Computed values

| formula | symmetry | system | functional | calculated energy band gap [eV] | measured |
|---|---|---|---|---|---|
| β-Si3N4 | - | (0001) biaxial strain, ε = +1.2% | HSE06 hybrid DFT | 5.89 | unstrained Si3N4 (amorphous): band gap 5.0 eV (stoichiometric) |
| AlB3As4 | P-43m | (001) biaxial strain, ε = -3% | HSE06 hybrid DFT | 1.19 | - |
| Sn2LaNaO6 | Fm-3m | under an applied pressure of 12 GPa | revTPSS | 2.43 | - |
| TiHfO4 | P-4m2 | - | GW (G0W0 from PBE) | 3.93 | TiHfO4 (orthorhombic, Pbcn): optical gap 3.42 eV (film, annealed, indirect allowed transition, XPS Hf:Ti 0.38:0.62, optical absorption) |
| YRbOTe | Pmm2 | (001) biaxial strain, ε = -2.25% | DFT (PBEsol) | 0.00 | - |
| Sn5Si6 | C2/c | under an applied pressure of 8 GPa | DFT (PBE) | 0.00 | - |
| TaScBa2O6 | Fm-3m | using the Ba2GaTaO6 cell parameters | LAK | 3.93 | unstrained TaScBa2O6 (Fm-3m): band gap 4.66 eV (powder, diffuse reflectance) |
| GaIn5P6 | Pm | - | GW (G0W0 from PBE) | 1.36 | - |
| Mg4SeTe3 | P-4m2 | - | HSE03 | 2.83 | - |
| NaHTi2O5 | Cm | - | PBE+D3(BJ) | 0.22 | - |
| Al2TiLa3O9 | P4/mmm | - | r2SCAN meta-GGA | 0.00 | - |
| wurtzite ZnSe | - | - | LAK | 2.18 | band gap 2.8 eV (wurtzite, 0 K, direct) |
| SrSc2TiO6 | Pmc21 | - | HSE06 hybrid DFT | 3.80 | - |
| 3C-SiC | F-43m | -3% uniaxial strain along [110] | GW (G0W0 from PBE) | 1.91 | unstrained SiC (β (cubic, 3C), F-43m): band gap 2.3 eV |
| CdBaPF | P4/nmm | (001) biaxial strain, ε = +1.5% | HSE06@PBE | 1.74 | - |
| rutile MgF2 | P42/mnm | - | HSE06@PBE | 9.11 | band gap 12.0 eV |